Computed values

When RhSn [P6_3/mmc, #194] is calculated with PBE, the D_calc is 9.409 g/cm^3, the average nearest-neighbor distance is 2.701 Å, the lattice parameter along the a axis is 3.954 Å, the c is 5.776 Å and the average distance from the Rh site to its 8 nearest neighbors is 2.748 Å. When EuMnO2 [R-3m, #166] (ε_biax = -1% in the (0001) plane) is calculated with PBE (remark: not the ground state), the mean magnitude of the group velocity on the Fermi surface is 1.421 10⁵ m/s, the highest spin moment of any atom is 6.471 μ_B, the strain energy is 1.732 meV/atom and the direction-averaged in-plane stress σip (positive for tension) is -1.980 GPa. We ran RPBE on RuCo2NiSi8 [P4/mmm, #123] and found that its D(E) averaged from about 0.4 eV below to about 0.4 eV above EF is 0.358 states/eV per atom. We ran r2SCAN on AlBSb2 [R3m, #160] and found that its lowest ω_opt(Γ) (< 0 if imaginary) is 63.22 cm-1. When Sc2GaN3 [Immm, #71] (external pressure of 5 GPa) is calculated with PBE, the lattice parameter along the a axis is 3.120 Å, the length of lattice vector b is 4.475 Å, the c is 9.251 Å, the D_calc is 5.185 g/cm^3, the average nearest-neighbor distance is 2.176 Å and the shortest Ga–neighbor distance in the first coordination shell is 2.165 Å. We ran LDA on Sn3Ge3SeS2Te3 [Cm, #8] (remark: doubtful: it includes the strain energy of another functional's geometry) and found that its formation energy is -0.22 eV per atom. When FeNiSn2 [P6/mmm, #191] is calculated with PBEsol, the D(E) averaged from about 0.4 eV below to about 0.4 eV above EF is 0.744 states/eV per atom, the spin polarisation near the Fermi level is -20.50 % and the highest spin moment of any atom is 1.784 μ_B. We ran PBE on a two-dimensional (2D) nanosheet of Sn2GeS6 and found that its calculated band gap is 1.29 eV. We ran PBE+SOC on a two-dimensional (2D) nanosheet of HfMoS4 (strained +1.5% along both in-plane axes) and found that its E_vac − EF is 6.22 eV. When boron nitride [P-6m2, #187] is calculated with r2SCAN+rVV10, the lowest ω_opt(Γ) (< 0 if imaginary) is 56.90 cm-1. When TiGeO4 [P63mc] (on the lattice of TiSnO4) is calculated with PBEsol, the average nearest-neighbor distance is 1.844 Å and the average distance from the Ge site to its 4 nearest neighbors is 1.835 Å. When W4TaSi7 [Amm2, #38] (external pressure of 4 GPa) is calculated with r2SCAN, the D(E) averaged from about 0.4 eV below to about 0.4 eV above EF is 0.313 states/eV per atom. When Ga2AlBN4 [Pm, #6] (ε_biax = -2% in the (001) plane) is calculated with GW (G₀W₀@PBE), the calculated band gap is 3.54 eV. We ran PBE on WTa3O8 [Cmmm, #65] and found that its D_calc is 9.983 g/cm^3, its average nearest-neighbor distance is 2.017 Å, its lattice parameter along the a axis is 7.049 Å, its length of lattice vector b is 7.084 Å, its c is 5.694 Å and its average distance from the Ta site to its 6 nearest neighbors is 2.064 Å. When a two-dimensional (2D) nanosheet of Nb2CS2 is calculated with r2SCAN, the D(E) averaged from about 0.2 eV below to about 0.2 eV above EF is 0.272 states/eV per atom. We ran MACE-MPA-0 (machine-learned potential) on rhombohedral Sb [R-3m] and found that its mean atomic volume is 32.4 Å³/atom. As measured, Sb (R-3m) has a volume of 30.21 Å³/atom (299 K, diffraction). We ran PET-MAD-S 1.6+D3(BJ) (machine-learned potential) on In2AlP2As [Cm, #8] and found that its formation energy is -0.46 eV per atom. We ran r2SCAN on KCrP2O7 [C2, #5] (in the KCrAs2O7 lattice) and found that its magnetic moment per atom is 0.27 μB/atom. When Cu4InGe [P-6m2, #187] is calculated with PET-MAD-S 1.6 (machine-learned potential), the formation energy is 0.13 eV per atom. When ordered Ga1.5Al0.5O3 [R3, #146] (ε_biax = +2% in the (0001) plane) is calculated with PBE, the mean atomic volume is 10.0 Å³/atom. When Sb4O4SeTe [C2/m, #12] is calculated with MACE-MPA-0 (machine-learned potential), the formation energy is -0.93 eV per atom. When ordered MoSi0.5Ge1.5 [Pm, #6] (external pressure of 5 GPa) is calculated with r2SCAN, the D(E) averaged from about 0.4 eV below to about 0.4 eV above EF is 0.109 states/eV per atom. We ran PBEsol on Na2LiAlH6 [Fm-3m] (+2% uniaxial strain along [110], other dimensions held) (remark: doubtful) and found that its me* is 0.53 m₀. We ran PBE on ordered Hf0.5Zr0.5O2 [P-4m2, #115] ([001] axis strained by -1.5%, remaining dimensions unchanged) (remark: doubtful) and found that its lowest ω_opt(Γ) (< 0 if imaginary) is 86.80 cm-1. We ran MACE-MPA-0 (machine-learned potential) on Ti4Co7Si6 [Im-3m, #229] and found that its mean atomic volume is 12.2 Å³/atom. We ran PBEsol on ordered Ga0.75Al0.25N [Pm, #6] (external pressure of 16 GPa) and found that its me* is 0.24 m₀. We ran GLLB-SC on W2SSeTe2 [P3m1, #156] (+3% biaxial strain in (0001), no Poisson relaxation) and found that its calculated band gap is 0.23 eV. We ran PBEsol on HfNb3N4 [Imm2, #44] (ε_biax = +2% in the (100) plane) and found that its D(E) averaged from about 0.2 eV below to about 0.2 eV above EF is 0.348 states/eV per atom, its strain energy is 16.80 meV/atom and its direction-averaged in-plane stress σip (positive for tension) is 12.45 GPa. We ran r2SCAN on In2AlSb3 [C222_1, #20] and found that its formation energy is -0.25 eV per atom. We ran PBE on wurtzite zinc selenide (+0.5% axial strain in the [0001] direction) and found that its mean atomic volume is 23.6 Å³/atom. Experimentally, unstrained ZnSe (P63mc) has a volume of 22.39 Å³/atom (diffraction). We ran GLLB-SC on a two-dimensional (2D) nanosheet of GeSnS2Se2 (ε = +2.4% along the shortest lattice translation, zero transverse strain) and found that its me* is 0.37 m₀. When MgSn3Zn2O6 [P3m1, #156] (in the MgCd3Zn2O6 lattice) is calculated with PBE, the average nearest-neighbor distance is 2.079 Å and the average distance from the Sn site to its 4 nearest neighbors is 2.298 Å.